DFT results

compound; space group; case; method; cell volume per atom [Å3/atom]; experiment
Zn5Ga12O2N14; Imm2; -; HSEsol; 13; -
cubic CoCuBe6; #225; -; r²SCAN; 9; -
rhombohedral Ba3SrBi3; #161; -; r2SCAN+rVV10; 41; -
Be3Al2Si6O18; P6/mcc; -; r²SCAN; 12; volume = 11.63 Å³/atom (diffraction)
SrYZr2N4; R-3m; -; r²SCAN; 14; -
tetragonal Rb16PdGe7Cl46; #139; -; r2SCAN+rVV10; 27; -
trigonal ordered ZnTe0.8Se0.2; #156; -; r2SCAN+rVV10; 27; -
bixbyite Sc2O3; -; -; r²SCAN; 12; volume = 11.89 Å³/atom (296 K, diffraction)
rhombohedral Ba12CoHf10NbO36; #160; no spin; r2SCAN+rVV10; 14; -
trigonal KGa3SnP4; #156; -; r2SCAN+rVV10; 23; -
monoclinic Ga3SiCN3; #6; -; r²SCAN; 11; -
tetragonal Sc3ZnH4; #123; -; r²SCAN; 11; -
orthorhombic VBO4; #20; -; r²SCAN; 14; -
trigonal AgInS2; #156; -; r²SCAN; 22; AgInS2 (R-3m): volume = 19.76 Å³/atom (diffraction)
π-SnS; -; no spin; r2SCANh; 26; SnS (Pnma): volume = 24.19 Å³/atom (diffraction)
orthorhombic Mo4Zn5Ga5; #65; -; r²SCAN; 16; -
tetragonal Nd6YGa; #123; -; r²SCAN; 33; -
triclinic La4O4(Se2)(SeO3); #2; -; r²SCAN; 18; -
Be3GeS5; C2221; -; r²SCAN; 17; -
InN; Pa-3; -; r²SCAN; 14; InN (P63mc): volume = 15.39 Å³/atom (diffraction)
Mg3Zr4N7; I4/mmm; -; r2SCAN+rVV10; 11; -
rhombohedral Zr2Be2C3; #166; -; r²SCAN; 10; -
lithium niobate-type MgGeO3; -; -; HSE06; 9; MgGeO3 (C2/c): volume = 10.88 Å³/atom (293 K, diffraction)
tetragonal Pb4MgS5; #87; -; r²SCAN; 25; -